compound, symmetry, experiment, functional, volume [Å³/atom]
Na2SnTeO6, R-3, Na2SnTeO6 (P21/c): volume = 11.35 Å³/atom (diffraction), GGA-PBEsol, 11.7